HSE06 hybrid DFT gives Ba3SSe2 (space group P-3m1) (on the lattice of Pb3SSe2) a theoretical smallest direct gap of 2.486 eV.
HSE06 hybrid DFT predicts that B3N2P (space group C222) (under 1.5 GPa pressure) has a theoretical smallest direct gap of 2.402 eV.
MN15 gives γ-Ge3N4 (space group Fd-3m) a theoretical smallest direct gap of 5.247 eV.
HSE06 hybrid DFT predicts that MgCdGe2P4 (space group I-4) has a theoretical smallest direct gap of 2.178 eV.
rev-vdW-DF2 predicts that ordered Sr0.75Ca0.25S (space group Pm-3m) has a theoretical smallest direct gap of 2.688 eV.
HSE06 hybrid DFT gives Al4N3P (space group Pm) a theoretical smallest direct gap of 1.509 eV.
r2SCAN meta-GGA gives Na2MgZnAs2 (space group P-4m2) a theoretical smallest direct gap of 0.870 eV.
DFT (PBEsol) predicts that In3Ga2Al2P7 (space group R3m) has a theoretical smallest direct gap of 0.908 eV.
HSE06 hybrid DFT gives In2TiO5 (space group Cmcm) a theoretical smallest direct gap of 4.481 eV.
DSH+SOC gives Rb2NaTlI4 (space group P2/m) a theoretical smallest direct gap of 5.104 eV.
HSE06 hybrid DFT predicts that cristobalite-type PNO (space group I2_12_12_1) (biaxial ε_∥ = -1%, (010) plane) has a theoretical smallest direct gap of 7.243 eV.
DFT (PBEsol) predicts that NaBiTe2 (space group R3m) (constrained to the InBiTe2 lattice) has a theoretical smallest direct gap of 1.355 eV.
HSE06 hybrid DFT gives NaAu2Cl3 (space group I4/mmm) (remark: doubtful: it relaxed to a cell whose proportions differ from the given one's by over 8%) a theoretical smallest direct gap of 3.496 eV, a hole mass (harmonic mean over directions) of 1.005 m_e, a shear modulus (Hill average) of 6.11 GPa, a Young's modulus (Hill average) of 15.94 GPa, an elastic constant C11 of 5.05 GPa and an elastic constant C12 of 3.03 GPa.
HSE06 hybrid DFT predicts that InGaAl2Sb2As2 (space group Cm) (+1.2% [010] uniaxial strain) has a theoretical smallest direct gap of 0.934 eV, an energy relative to the unstrained cell of 1.081 meV/atom and a uniaxial stress, positive in tension of 1.053 GPa.
DFT-LDA predicts that KLiMgSe2 (space group I-4m2) has a theoretical smallest direct gap of 2.579 eV.
DSH gives Ti4Ni4In2BiSb (space group I-4) a theoretical smallest direct gap of 0.188 eV.
r2SCAN meta-GGA predicts that Li2CaOSe (space group P4/mmm) has a theoretical smallest direct gap of 3.192 eV.
r2SCAN meta-GGA predicts that Rb3AuBr2 (space group I4/mmm) has a theoretical smallest direct gap of 3.285 eV.
vdW-DF2 predicts that Na2ZnSnCl6 (space group R3) (constrained to the Na2CdSnCl6 lattice) (remark: doubtful: this method may have relaxed the cell to another structure than the given one) has a theoretical smallest direct gap of 3.062 eV.
DFT-LDA gives KCaI2Br (space group P1) (biaxially strained by +3% in the (001) plane, cell otherwise fixed) a theoretical smallest direct gap of 3.654 eV.
r2SCAN meta-GGA gives Ba2InAsO6 (space group Fm-3m) a theoretical smallest direct gap of 0.643 eV.
AM05 gives KLiPdCl6 (space group P312) (biaxially strained by -2.4% in the (11-20) plane, cell otherwise fixed) a theoretical smallest direct gap of 1.508 eV.
HISS gives zinc-blende ZnS (+1% [001] uniaxial strain) a theoretical smallest direct gap of 3.890 eV. Measurements on unstrained ZnS (zinc blende, F-43m) find a band gap of 3.7 eV.
DD-PBE0 gives wurtz-stannite Ag2CdSiS4 (biaxial ε_∥ = -2.4%, (010) plane) a theoretical smallest direct gap of 2.329 eV. Experimentally, unstrained Ag2CdSiS4 (Pmn21) has a band gap of 2.56 eV (powder, diffuse reflectance).
DFT-LDA gives AlBP2 (space group Pmn2_1) (+1.6% [001] uniaxial strain) a theoretical smallest direct gap of 0.581 eV.
HSE06 hybrid DFT predicts that CaInO2Cl (space group C2/m) has a theoretical smallest direct gap of 4.599 eV.
M06 gives Ba2ScO3Cl (space group P4/nmm) a theoretical smallest direct gap of 5.841 eV.
MS1 predicts that SnGeSeTe (space group Pm) has a theoretical smallest direct gap of 0.328 eV.
SCAN0 predicts that B2CTe (space group I-42d) (at 5 GPa) has a theoretical smallest direct gap of 1.779 eV.
HSE06 hybrid DFT predicts that Be4CdTe5 (space group I-4m2) has a theoretical smallest direct gap of 2.477 eV.
r2SCANh predicts that cubic InN has a theoretical smallest direct gap of 0.480 eV. In the lab, it shows a band gap of 0.61 eV (zincblende, direct).
HSE06 hybrid DFT predicts that ZnSiS3 (space group R-3) has a theoretical smallest direct gap of 3.146 eV, a hole mass (harmonic mean over directions) of 0.506 m_e, a shear modulus (Hill average) of 19.62 GPa, a Young's modulus (Hill average) of 49.90 GPa, an elastic constant C11 of 191.0 GPa and an elastic constant C12 of 70.36 GPa.